| Formula | Symmetry | System | Theory | Remark | Result | expt. |
|---|---|---|---|---|---|---|
| VTa₂NbC₄ | Cmmm, no. 65 | - | optPBE-vdW | doubtful: it includes the strain energy of another functional's geometry | ΔEf -0.61 eV per atom | - |
| In₂Ga₂AsSb₃ | Pm, no. 6 | - | HSE06 | - | ΔEf -0.23 eV per atom | - |
| Hf₂GaAl₃ | R-3m, no. 166 | - | HSE06 | - | ΔEf -0.50 eV per atom | - |
| Cs₂PbCl₃I | I4mm, no. 107 | - | r2SCAN+D3(BJ) | - | theoretical energy band gap 2.91 eV | - |
| AlGa | R-3m | - | PBEsol+SOC | - | atomic volume 16.7 A^3/atom | - |
| Rb₃TaTe₂Po₂ | Fmm2, no. 42 | - | r2SCAN | - | ΔEf -0.86 eV per atom | - |
| CdZn3O4 | P-4m2 | - | PBEsol | - | theoretical energy band gap 0.19 eV | CdZn3O4 (alloy, P63mc): band gap 2.46 eV (film, near-band-edge luminescence) |
| YCuTl₅ | P4/mmm, no. 123 | - | r2SCAN | - | atomic volume 25.2 A^3/atom | - |
| YPdAgGe₂ | I-4m2, no. 119 | - | r2SCAN | - | ρ 7.930 g/cm³; mean nearest-neighbour (NN) spacing 2.624 Å; length of lattice vector a 4.186 Å; c 10.72 Å; avg. NN distance at the Ag site (4 neighbors) 2.563 Å | - |
| Sr2YAlAg2Se6 | Cm | - | SevenNet-l3i5 (machine-learned potential) | without LO-TO splitting | maximum zone-center phonon frequency (no LO-TO splitting) 252 cm-1 | - |
| CsNa2P | R3m | - | MACE-MPA-0 (machine-learned potential) | - | atomic volume 34.0 A^3/atom | - |
| Rb₂AuAgSe₂ | C2/m, no. 12 | - | BEEF-vdW | - | ΔEf -0.75 eV per atom | - |
| GeSi4C5 | I-4 | - | PBEsol | - | B0 214 GPa | - |
| Au₂HgSiS₂Se₂ | Fmm2, no. 42 | - | PET-MAD-S 1.6+D3(BJ) (machine-learned potential) | - | ΔEf -0.21 eV per atom | - |
| Mg₂Hg₄Se₅S | Cm, no. 8 | (100) plane strained biaxially by -0.75% | PBEsol | - | atomic volume 27.1 A^3/atom | - |
| CsKOsO₄ | I-4, no. 82 | - | r2SCAN+D3(BJ) | - | ΔEf -1.49 eV per atom | - |
| AuPt | Pmmn, no. 59 | - | vdW-DF3-opt2 | - | theoretical energy band gap 0.00 eV | Au0.5Pt0.5 (alloy): band gap 0 eV (metallic, no gap) |
| Co₄ZrTaSi₄ | Cmmm, no. 65 | - | r2SCAN | - | ΔEf -0.59 eV per atom | - |
| In4SnO8 | C2/m | - | r2SCAN | - | εs 10.3 | - |
| YAlV2O8 | I-4 | - | AM05 | - | effective mass of electrons 3.26 m_e | - |
| VSnS2Se2 | P-3m1 | -2% biaxial strain in the (0001) plane | PBEsol+DMFT | - | max. long-lived d moment (PM state) 0.827 Bohr magnetons; maximum short-time (τ = 0) d-shell moment 1.970 Bohr magnetons; mass enhancement factor 1.819 | - |
| Cs₄Au₂SbAs | Amm2, no. 38 | - | PBEsol | - | ΔEf -0.49 eV per atom | - |
| CaLaPdZn2 | Imm2 | -1.2% biaxial strain in the (100) plane | HSE06 | - | theoretical energy band gap 0.00 eV | - |
| AgRhS₂ | R3m, no. 160 | - | SOGGA | - | atomic volume 17.3 A^3/atom | - |